Calculated properties

Compound; Symmetry; System; Method; Remark; Result; experimental value
barium aluminum niobate (Ba2AlNbO6); Fm-3m; +3% uniaxial deformation along [111]; hybrid DFT (HSE06); -; theoretical band gap 4.3 eV; -
ScInAl2N4; R-3m; at 7.5 GPa; hybrid DFT (HSE06); -; theoretical smallest direct gap 3.630 eV; -
YAgSn2S4; P2/m; -2% uniaxial deformation along [001]; DFT (PBEsol); without LO-TO splitting; highest zone-center phonon 281 cm-1; -
Cs2CaI4; I4/mmm; -; DD-RSH-CAM; -; theoretical band gap 6.2 eV; -
WMoPt4; P4/mmm; +1.6% uniaxial strain along [001]; DFT (r2SCAN); -; "density of states within about 0.2 eV of the Fermi level 0.636 states/eV per atom; uniaxial stress, positive in tension 4.761 GPa"; -
MnP-type NiSi; Pnma; -; hybrid DFT (HSE06); -; density of states within about 0.2 eV of the Fermi level 0.185 states/eV per atom; -
HfZrS4; P2/m; -2% uniaxial strain along [010]; rVV10; without LO-TO splitting; highest zone-center phonon 332 cm-1; -
palladium dioxide (PdO2); P-3m1; -; DFT-LDA; "doubtful: it relaxed to a cell whose proportions differ from the given one's by over 8%; without LO-TO splitting"; highest zone-center phonon 590 cm-1; -
Sc6SiGeC2; Fm-3m; biaxially strained by -1.6% in the (001) plane; hybrid DFT (HSE06); -; lowest optical phonon at the zone centre (negative if imaginary) 82.62 cm⁻¹; -
BaSr2NiS3O; C2/c; -; DFT (PBEsol); -; "density of states within about 0.4 eV of the Fermi level 0.573 states/eV per atom; spin polarisation near the Fermi level -48.77 %; highest zone-centre vibration of the computed cell 411.9 cm⁻¹; largest spin moment on one atom 0.985 μB"; -
4H-gold; P63/mmc; initial symmetry P63/mmc; DFT (r2SCAN); -; resistivity times mean free path, ρλ (along c) 9.014 10⁻¹⁶ Ω m²; -
Sc2PbSb; R-3m; -; OFR2; -; "density of states within about 0.2 eV of the Fermi level 0.440 states/eV per atom; mean Fermi velocity 5.184 10⁵ m/s"; -
nickel disulfide (NiS2); P-3m1; -; r2SCAN+rVV10; -; volume 16 Å³/atom; NiS2 (Pa-3): volume 15.24 Å³/atom (135 K, diffraction)
Sr2Cu2SiGe; P-6m2; -; PBEsol+U; -; density of states within about 0.2 eV of the Fermi level 0.746 states/eV per atom; -
YInAl2N4; I-4; -; MS1; -; volume 13 Å³/atom; -
B2Al3As5; I-4m2; -; DFT (r2SCAN); -; "density 4.176 g/cm³; mean distance to the nearest neighbour 2.291 Å; lattice constant a 3.728 Å; lattice constant c 27.31 Å; mean distance from the B site to its 4 nearest neighbours 2.184 Å"; -